r2SCAN predicts that LiNdO2 (P21/c) has a maximum directional lattice thermal conductivity at 300 K from the Boltzmann transport equation with r2SCAN of 3.44 W/(m·K).
r2SCAN+U gives Ni2Cr2Ge2O9(10-12) surface (P-3c1, no. 165) a surface energy of 1.79 J m-2.
r2SCAN predicts that Ag2InAlTe4(110) surface (P2221, no. 17) has a surface energy of 0.27 J m-2.
r2SCAN+U gives Cr4Ti5SiO18 (P-1, no. 2) a maximum local magnetic moment of 2.40 Bohr magnetons, a saturation magnetisation μ_0M_s of 0.00 T and a lowest energy among non-FM spin configurations, referenced to FM of -7.4 meV per magnetic atom.
r2SCAN predicts that SrScHf4Pt4Cu2Sn5Sb (P3m1, no. 156) has an atomic volume of 21.9 Å^3/atom.
r2SCAN+U gives Lu2MoO6(110) surface (C2/c, no. 15) an ionization potential (IP) of 7.90 eV.
TASK predicts that NaLiBaMgP2 (Pmc21) has a theoretical TASK lowest direct band gap minus fundamental band gap of 0.01 eV.
r2SCAN, from the Fermi surface gives TaS2 (R3m) an average plasma frequency of 3.83 eV. In experiments on TaS2 (P63/mmc), the plasma energy is 2.98 eV (single crystal, in the basal plane, in-plane reflectivity).
r2SCAN predicts that LaMg12(321) surface (I4/mmm, no. 139) has a surface energy of 0.88 J m-2.
r2SCAN predicts that Pt2Sn5 (R-3m) has an enthalpy of formation of -0.31 eV atom⁻¹.
r2SCAN+rVV10 predicts that CoAsTe (Pbca, no. 61) has a magnetic moment per atom of 0.00 Bohr magnetons per atom.
r2SCAN predicts that Cu2HfTe3(11-1) surface (Cc, no. 9) has a surface energy of 0.13 J m-2.